Computed values

## rhombohedral ZnSnF6 (space group #148)
HSE06 results
average volume per atom: 14.5 Å^3/atom
expt.: volume = 13.55 Å³/atom (diffraction)

## cubic Rb2LiScCl6 (space group #225)
r2SCAN+rVV10 results
average volume per atom: 25.1 Å^3/atom

## tetragonal CsNdTi2O6 (space group #123)
PBEsol results
average volume per atom: 15.7 Å^3/atom

## hexagonal SrZnOS (space group #186)
r2SCAN results
average volume per atom: 19.2 Å^3/atom

## trigonal RbTa(AsO4)2 (space group #147)
r2SCAN results
average volume per atom: 16.8 Å^3/atom

## rhombohedral ErLuCl6 (space group #148)
r2SCAN+rVV10 results
average volume per atom: 26.3 Å^3/atom

## hexagonal BaPt (space group #187)
PBE results
average volume per atom: 33.0 Å^3/atom
expt.: BaPt (P63/mmc): volume = 30.01 Å³/atom (293 K, diffraction)

## rhombohedral Rb2Pd2Pt (space group #166)
r2SCAN results
average volume per atom: 37.6 Å^3/atom

## La3Fe2H13 (space group R3m)
r2SCAN results
average volume per atom: 10.9 Å^3/atom

## DyIrSi (space group Pnma)
r2SCAN results
average volume per atom: 17.8 Å^3/atom
expt.: volume = 17.72 Å³/atom (diffraction)

## monoclinic ThGe(PO4)2 (space group #7), spin-restricted
r2SCAN results
average volume per atom: 12.7 Å^3/atom

## monoclinic Li2TeO4 (space group #13)
r2SCAN results
average volume per atom: 10.8 Å^3/atom
expt.: Li2TeO4 (P4122): volume = 10.82 Å³/atom (diffraction)